First-principles data

Crystal, Space group, Case, Functional, Result, experiment
perovskite CaFeO3 (121), Pnma, -, r²SCAN, workfunction 5.82 eV, -
HfPdGa2 (101), Pnma, -, r²SCAN, workfunction 4.34 eV, -
Cu2ZnSiTe3S, Cm, (010) surface, r²SCAN, surface energy 0.49 J m-2, -
tetragonal SrSi2, -, -, r²SCAN, E_f -0.41 eV atom⁻¹, "formation enthalpy -120.9 kJ/mol (298 K, Knudsen effusion mass spectrometry and weight loss)"